| Formula | Space group | System | observed | Theory | Remark | Result |
|---|---|---|---|---|---|---|
| MoGe2 | P6_222 | temperature: 300 | - | Boltzmann equation in r²SCAN | without scattering by electrons | lattice thermal conductivity (κxx + κyy + κzz)/3 at 300 K in r2SCAN 6.8 W/(m·K); lowest directional κL at 300 K (r2SCAN, phonon BTE) 5.27 W/(m·K); lattice thermal conductivity anisotropy ratio κ_max/κ_min at 300 K (BTE, r2SCAN) 1.87 |
| AlWO4 | C2/m | temperature: 300 | - | Boltzmann equation in r²SCAN | - | lattice thermal conductivity (κxx + κyy + κzz)/3 at 300 K in r2SCAN 33.9 W/(m·K); lowest directional κL at 300 K (r2SCAN, phonon BTE) 19.58 W/(m·K); lattice thermal conductivity anisotropy ratio κ_max/κ_min at 300 K (BTE, r2SCAN) 2.41; average phonon linewidth-to-frequency ratio at 300 K from the Boltzmann transport equation with r2SCAN 0.87 %; proportion of κL due to wave-like phonon tunnelling at 300 K (Boltzmann equation, r2SCAN) 1.39 % |
| Be2SiS4 | I-4 | temperature: 300 | - | Boltzmann equation in r²SCAN | - | lattice thermal conductivity (κxx + κyy + κzz)/3 at 300 K in r2SCAN 34.6 W/(m·K); lowest directional κL at 300 K (r2SCAN, phonon BTE) 31.40 W/(m·K); lattice thermal conductivity anisotropy ratio κ_max/κ_min at 300 K (BTE, r2SCAN) 1.15; average phonon linewidth-to-frequency ratio at 300 K from the Boltzmann transport equation with r2SCAN 0.45 %; proportion of κL due to wave-like phonon tunnelling at 300 K (Boltzmann equation, r2SCAN) 0.25 % |
| spinel-like LiCoO2 | - | temperature: 300 | LiCoO2 (R-3m): thermal conductivity = 4 W/(m K) (polycrystal, 280 K, steady-state) | Boltzmann equation in r²SCAN | - | lattice thermal conductivity (κxx + κyy + κzz)/3 at 300 K in r2SCAN 17.6 W/(m·K); lowest directional κL at 300 K (r2SCAN, phonon BTE) 17.59 W/(m·K); lattice thermal conductivity anisotropy ratio κ_max/κ_min at 300 K (BTE, r2SCAN) 1.00; average phonon linewidth-to-frequency ratio at 300 K from the Boltzmann transport equation with r2SCAN 1.30 %; proportion of κL due to wave-like phonon tunnelling at 300 K (Boltzmann equation, r2SCAN) 3.00 % |
| zincblende MgSe | F-43m | temperature: 300 | - | Boltzmann equation in r²SCAN | - | lattice thermal conductivity (κxx + κyy + κzz)/3 at 300 K in r2SCAN 26.8 W/(m·K); lowest directional κL at 300 K (r2SCAN, phonon BTE) 26.83 W/(m·K); lattice thermal conductivity anisotropy ratio κ_max/κ_min at 300 K (BTE, r2SCAN) 1.00; average phonon linewidth-to-frequency ratio at 300 K from the Boltzmann transport equation with r2SCAN 0.74 %; proportion of κL due to wave-like phonon tunnelling at 300 K (Boltzmann equation, r2SCAN) 0.65 % |
| Be2PdSe3 | P4_2/mmc | temperature: 300 | - | Boltzmann equation in r²SCAN | - | lattice thermal conductivity (κxx + κyy + κzz)/3 at 300 K in r2SCAN 30.9 W/(m·K); lowest directional κL at 300 K (r2SCAN, phonon BTE) 11.68 W/(m·K); lattice thermal conductivity anisotropy ratio κ_max/κ_min at 300 K (BTE, r2SCAN) 3.46; average phonon linewidth-to-frequency ratio at 300 K from the Boltzmann transport equation with r2SCAN 0.32 %; proportion of κL due to wave-like phonon tunnelling at 300 K (Boltzmann equation, r2SCAN) 0.44 % |
| CuAu-type InGaP2 | - | temperature: 300 | - | Boltzmann equation in r²SCAN | - | lattice thermal conductivity (κxx + κyy + κzz)/3 at 300 K in r2SCAN 59.3 W/(m·K); lowest directional κL at 300 K (r2SCAN, phonon BTE) 52.85 W/(m·K); lattice thermal conductivity anisotropy ratio κ_max/κ_min at 300 K (BTE, r2SCAN) 1.18; average phonon linewidth-to-frequency ratio at 300 K from the Boltzmann transport equation with r2SCAN 0.30 %; proportion of κL due to wave-like phonon tunnelling at 300 K (Boltzmann equation, r2SCAN) 0.00 % |
| CuAu-ordered GaAlAs2 | P-4m2 | temperature: 300 | Al0.5Ga0.5As (alloy, F-43m): thermal conductivity = 11 W/(m K) (alloy) | Boltzmann equation in r²SCAN | - | lattice thermal conductivity (κxx + κyy + κzz)/3 at 300 K in r2SCAN 43.0 W/(m·K); lowest directional κL at 300 K (r2SCAN, phonon BTE) 38.72 W/(m·K); lattice thermal conductivity anisotropy ratio κ_max/κ_min at 300 K (BTE, r2SCAN) 1.17; average phonon linewidth-to-frequency ratio at 300 K from the Boltzmann transport equation with r2SCAN 0.33 %; proportion of κL due to wave-like phonon tunnelling at 300 K (Boltzmann equation, r2SCAN) 0.07 % |
| YScO3 | P6_3cm | temperature: 300 | YScO3 (cubic sesquioxide, Ia-3): thermal conductivity = 4.1 W/(m K) (single crystal, undoped) | Boltzmann equation in r²SCAN | - | lattice thermal conductivity (κxx + κyy + κzz)/3 at 300 K in r2SCAN 11.6 W/(m·K); lowest directional κL at 300 K (r2SCAN, phonon BTE) 11.22 W/(m·K); lattice thermal conductivity anisotropy ratio κ_max/κ_min at 300 K (BTE, r2SCAN) 1.06; average phonon linewidth-to-frequency ratio at 300 K from the Boltzmann transport equation with r2SCAN 1.73 %; proportion of κL due to wave-like phonon tunnelling at 300 K (Boltzmann equation, r2SCAN) 6.47 % |
| NaCaI3 | R3c | temperature: 300 | - | Boltzmann equation in r²SCAN | - | lattice thermal conductivity (κxx + κyy + κzz)/3 at 300 K in r2SCAN 0.71 W/(m·K); lowest directional κL at 300 K (r2SCAN, phonon BTE) 0.63 W/(m·K); lattice thermal conductivity anisotropy ratio κ_max/κ_min at 300 K (BTE, r2SCAN) 1.34; average phonon linewidth-to-frequency ratio at 300 K from the Boltzmann transport equation with r2SCAN 6.40 %; proportion of κL due to wave-like phonon tunnelling at 300 K (Boltzmann equation, r2SCAN) 15.00 % |
| Hf4O5N2 | I4cm | temperature: 300 | - | Boltzmann equation in r²SCAN | - | lattice thermal conductivity (κxx + κyy + κzz)/3 at 300 K in r2SCAN 6.81 W/(m·K); lowest directional κL at 300 K (r2SCAN, phonon BTE) 6.72 W/(m·K); lattice thermal conductivity anisotropy ratio κ_max/κ_min at 300 K (BTE, r2SCAN) 1.04; average frequency-normalised phonon broadening at 300 K at the r2SCAN level 2.5 %; proportion of κL due to wave-like phonon tunnelling at 300 K (Boltzmann equation, r2SCAN) 13.30 % |
| CsSnBi | Pnma | temperature: 300 | - | Boltzmann equation in r²SCAN | - | lattice thermal conductivity (κxx + κyy + κzz)/3 at 300 K in r2SCAN 0.14 W/(m·K); lowest directional κL at 300 K (r2SCAN, phonon BTE) 0.12 W/(m·K); lattice thermal conductivity anisotropy ratio κ_max/κ_min at 300 K (BTE, r2SCAN) 1.34; average phonon linewidth-to-frequency ratio at 300 K from the Boltzmann transport equation with r2SCAN 7.70 %; proportion of κL due to wave-like phonon tunnelling at 300 K (Boltzmann equation, r2SCAN) 34.00 % |